First-principles data

According to DFT (r2SCAN), Cr3NaK2H12 (Pmna, orthorhombic) has a largest atomic magnetic moment of 2.12 μB, a μ_0M of 0.00 T and a ferromagnetic stabilization energy relative to the lowest competing magnetic order of -111.3 meV per magnetic atom.
At the hybrid DFT (HSE06) level, CsFeO2 (I-42d) shows a largest atomic magnetic moment of 3.71 μB, a μ_0M of 0.00 T and a ferromagnetic stabilization energy relative to the lowest competing magnetic order of -333 meV per magnetic atom. When CsFeO2 (Pbca) is measured, the ordered moment is 3.9 μB (for Fe, neutron powder diffraction).
At the hybrid DFT (HSE06) level, Ni2SiO5 (C2/m, monoclinic) (remark: the magnetic order is undecided) shows a largest atomic magnetic moment of 0.90 μB, a μ_0M of 0.27 T and a ferromagnetic stabilization energy relative to the lowest competing magnetic order of 0.0 meV per magnetic atom.
At the DFT (r2SCAN) level, Mn2LiSi4B24 (P1, triclinic) shows a largest atomic magnetic moment of 3.62 μB, a μ_0M of 0.00 T and a ferromagnetic stabilization energy relative to the lowest competing magnetic order of -53 meV per magnetic atom.
At the r2SCAN+rVV10 level, NbCo2As3 (Pmn21) (remark: the magnetic order is undecided) shows a largest atomic magnetic moment of 0.41 μB, a μ_0M of 0.07 T, a spin polarization ratio at the Fermi energy (absolute value) of 30 % and a ferromagnetic stabilization energy relative to the lowest competing magnetic order of 0.0 meV per magnetic atom.
At the r2SCAN+U level, Cs2AgCu2BeF10 (Cm) (remark: the magnetic order is undecided) shows a largest atomic magnetic moment of 0.79 μB, a μ_0M of 0.05 T and a ferromagnetic stabilization energy relative to the lowest competing magnetic order of -18 meV per magnetic atom.
At the r2SCAN+U level, Ti3VO8 (C222) (remark: the magnetic order is undecided) shows a largest atomic magnetic moment of 0.78 μB, a μ_0M of 0.08 T and a ferromagnetic stabilization energy relative to the lowest competing magnetic order of 0.0 meV per magnetic atom.
According to DFT (PBEsol), Ga2Mn3Si4 (Cmcm, orthorhombic) has a largest atomic magnetic moment of 0.51 μB, a μ_0M of 0.00 T, a spin polarization ratio at the Fermi energy (absolute value) of 0.00 % and a ferromagnetic stabilization energy relative to the lowest competing magnetic order of -9 meV per magnetic atom.
According to r2SCAN+rVV10, MoCoNiS4 (P3m1, trigonal) (remark: the magnetic order is undecided) has a largest atomic magnetic moment of 1.07 μB, a μ_0M of 0.01 T and a spin polarization ratio at the Fermi energy (absolute value) of 10 %.
At the r2SCAN+rVV10 level, TiFeAsSe2 (P21/m, monoclinic) shows a largest atomic magnetic moment of 2.64 μB, a μ_0M of 0.00 T, a spin polarization ratio at the Fermi energy (absolute value) of 0.00 % and a ferromagnetic stabilization energy relative to the lowest competing magnetic order of -108 meV per magnetic atom.
At the DFT (r2SCAN) level, Mn3Y2S3Cl6 (R-3c, rhombohedral) (remark: the magnetic order is undecided) shows a largest atomic magnetic moment of 4.13 μB, a μ_0M of 0.00 T and a ferromagnetic stabilization energy relative to the lowest competing magnetic order of -136.3 meV per magnetic atom.
According to DFT (r2SCAN), Os2TcSb6 (Pnnm, orthorhombic) (remark: the magnetic order is undecided) has a largest atomic magnetic moment of 0.77 μB, a μ_0M of 0.06 T, a spin polarization ratio at the Fermi energy (absolute value) of 96 % and a ferromagnetic stabilization energy relative to the lowest competing magnetic order of 4 meV per magnetic atom.